DFT results

## Li5S2Cl (P3m1)
LDA results
absorption length at 30.4 nm (TDDFT): 658.4 nm
absorption length at 58.4 nm (TDDFT): 23.7 nm
reflectance at a wavelength of 30.4 nm from time-dependent density functional theory: 0.10 %
reflectance at a wavelength of 58.4 nm from time-dependent density functional theory: 4.2 %
α⁻¹(30.4 nm)/α⁻¹(58.4 nm): 27.8

## Cs2SeS (Imm2)
r2SCAN+rVV10 results
net magnetization: 0.00 μB/atom

## Li2GeTeO6 (R3), no spin
r²SCAN results
average volume per atom: 9.4 Å^3/atom

## La2C2I (C2/m)
r2SCAN+rVV10 results
theoretical density: 5.96 g cm⁻³
energy relative to the most stable decomposition products: 16 meV atom⁻¹
cohesive energy of the solid: 5.97 eV atom⁻¹
density of states at the Fermi energy: 0.40 per eV per atom

## CaRh2P2 (I4/mmm)
r²SCAN results
theoretical density: 6.57 g cm⁻³
energy relative to the most stable decomposition products: 33 meV atom⁻¹
density of states at the Fermi energy: 0.62 per eV per atom

## SrLa3InSe3 (Pm-3m)
r2SCAN+rVV10 results
calculated E_gap: 0.00 eV

## CsTa(BO3)2 (R-3m)
r²SCAN results
calculated E_gap: 3.39 eV

## germanium monotelluride (GeTe) (P6_3mc)
r2SCAN+rVV10 results
heat of formation: 0.09 eV atom⁻¹
lab value: GeTe (R3m): formation enthalpy -33.4 kJ/mol, or -0.173 eV/atom (298 K)

## TaSbO4 (Cc)
r2SCAN+rVV10 results
theoretical density: 7.53 g cm⁻³
energy relative to the most stable decomposition products: 7 meV atom⁻¹
cohesive energy of the solid: 6.22 eV atom⁻¹
lab value: TaSbO4 (stibiotantalite, Pna21): density 7.46 g/cm³

## LuAgCd2Te4 (I-42m), temperature: 300, bands: hse06, carriers: electrons, doping: 19
strained cells' stresses (r2SCAN+rVV10) results
P-wave modulus (AMSET input): 55 GPa

## BeCN2 (Fmm2)
r²SCAN results
clamped-ion dielectric permittivity ε(∞): 3.04
minimum optical phonon frequency at q = 0: 142 1/cm
highest optical phonon frequency for q → 0 including the nonanalytic term: 2404 1/cm

## AuSnSe (P2_13)
the learned potential PET-MAD, at its own relaxed structure and not DFT's results
MLFF-relaxed volume: 23.68 Å^3/atom
MLIP formation energy of the MLIP-relaxed structure: -0.284 eV atom⁻¹
E_hull (ML potential only, no DFT relaxation): 19 meV atom⁻¹

## MgTa3H4 (C2/m)
r²SCAN results
heat of formation: -0.08 eV atom⁻¹

## ZnBr3Cl (C2/c)
r²SCAN results
r2SCAN-calculated ε_inf: 4.34

## LiNi2FeO4 (I4/mmm)
HSE06 results
maximum magnetic moment on an individual atom: 4.00 μ_B
magnetization: 0.00 T
E(lowest non-FM order) − E(FM): -116 meV per magnetic atom

## RbNaCuI3 (Cmcm)
HSE06 results
calculated E_gap: 3.83 eV

## NaScAl6 (Fm-3m)
PBEsol results
theoretical density: 2.73 g cm⁻³
density of states at the Fermi energy: 0.33 per eV per atom

## Sr2Ca2SbBr5 (Immm)
r2SCAN+rVV10 with independent particles and HSE06's gap, at long wavelengths results
zero-frequency birefringence at the independent-particle level: 0.061
long-wavelength refractive index (IPA): 2.07

## Cs2RbAg3Sb2 (R-3m)
r²SCAN results
average volume per atom: 37.0 Å^3/atom

## La4N3 (Pm-3m)
PBEsol results
heat of formation: -1.18 eV atom⁻¹

## RhPb2 (I4/mmm)
r2SCAN+rVV10 results
average volume per atom: 23.3 Å^3/atom
lab value: RhPb2 (I4/mcm): volume 21.64 Å³/atom (diffraction)

## Ba2HfTiO6 (Amm2)
HSE06 results
calculated minimum vertical gap between the valence and conduction bands: 4.71 eV
calculated SOC-corrected band gap: 4.40 eV
lab value: BaHf0.5Ti0.5O3 (alloy, amorphous): optical gap 4.6 eV (film, spectroscopic ellipsometry)

## PdGeS3 (C2/m)
r2SCAN+rVV10 results
electron density-of-states effective mass: 1.01 m₀
effective electron mass mn* in the direction of lowest mass: 0.35 m₀
maximum directional electron effective mass: 2.18 m₀
vertical energy gap from the conduction band edge to the next band up: 0.30 eV
density of states effective mass of holes mdh: 1.70 m₀
smallest principal effective mass of holes: 1.02 m₀

## BaSrB4C4 (I422)
HSE06 results
calculated minimum vertical gap between the valence and conduction bands: 1.16 eV